We ran OFR2 on MnPt9Au2 (space group P4/mmm) (+0.75% biaxial strain in the (100) plane) and found that its net moment is 0.38 μB/atom.
We ran r2SCAN meta-GGA on Fe2Pd5Ni3 (space group C2/m) and found that its net moment is 1.02 μB/atom.
When Fe5Zn2Si (space group Cmmm) is calculated with r2SCAN meta-GGA (remark: not the ground state), the net moment is 1.23 μB/atom.
When Mg4Co2NiZn (space group R-3m) is calculated with HSE03, the net moment is 0.42 μB/atom.
When CrNiGe (space group P63/mmc) is calculated with DFT-LDA (remark: not the ground state), the net moment is 0.57 μB/atom.
When Pr2O2S (space group P-3m1) (biaxially strained by +0.5% in the (11-20) plane) is calculated with MGGAC, the net moment is 0.80 μB/atom.
We ran r²SCAN-L on Ni2Ir4GaAl (space group P4/mmm) and found that its net moment is 0.44 μB/atom.
When CoNi5In2 (space group I4/mmm) is calculated with HSE06 hybrid DFT (remark: doubtful: it relaxed to a cell whose proportions differ from the given one's by over 8%), the net moment is 0.54 μB/atom.
When FeIn (space group P6/mmm) (spins up-up-down) is calculated with WC, the net moment is 0.33 μB/atom.
We ran r2SCAN meta-GGA on Ba2RuFeO6 (space group Fm-3m) (under uniaxial strain of +1.5% in the [111] direction) and found that its net moment is 0.80 μB/atom.
We ran DFT (PBEsol) on Fe5Co2Pd (space group I-4m2) (biaxially strained by +1.5% in the (001) plane, cell otherwise fixed) and found that its net moment is 2.12 μB/atom.
When Chevrel-phase UMo6S8 (biaxially strained by +2% in the (10-10) plane) is calculated with SOGGA11, the net moment is 0.13 μB/atom.
We ran GAM on MnAlSn (space group P4/nmm) (udud magnetic order) and found that its net moment is 0.00 μB/atom.
When TlCoCl3 (space group P63/mmc) (udud magnetic order) is calculated with MS-B86bl, the net moment is 0.00 μB/atom.
When NpRh2Ge2 (space group I4/mmm) (uniaxial [001] strain of +4.5%, laterally clamped) is calculated with BEEF-vdW (remark: doubtful: the cell isn't fully relaxed), the net moment is 0.90 μB/atom.
When MnH2 (space group I4/mmm) (external pressure of 5 GPa) is calculated with r2SCAN meta-GGA (remark: not the ground state), the net moment is 0.00 μB/atom.
We ran DFT (PBEsol) on Ti3MoAlCo (space group Amm2) and found that its net moment is 0.03 μB/atom.
We ran DFT-LDA on CoCuAs (space group P4/nmm) and found that its net moment is 0.07 μB/atom.
When Sc2CuGeO5 (space group P3m1) is calculated with r²SCAN+rVV10, the net moment is 0.11 μB/atom.
In experiments on VFeCoGe (alloy, Im-3m), the saturation moment per atom is 0.4481 μB (100 K, magnetization isotherm to 3 T). When VFeCoGe (space group P4mm) is calculated with r2SCAN meta-GGA, the net moment is 0.52 μB/atom.
When Mn2CuGe (space group P4/mmm) (↑↑↓↓) is calculated with DFT-LDA, the net moment is 0.00 μB/atom.
We ran r2SCAN meta-GGA on Sr2CaRuO6 (space group I4/m) (biaxially strained by -0.8% in the (001) plane) and found that its net moment is 0.20 μB/atom.
We ran r2SCAN meta-GGA on UIr2Ge2 (space group I4/mmm) (biaxially strained by +2% in the (001) plane) (remark: not the ground state) and found that its net moment is 0.52 μB/atom.
When Ba3CaRh2O8 (space group P-3m1) is calculated with MS-PBEl, the net moment is 0.14 μB/atom.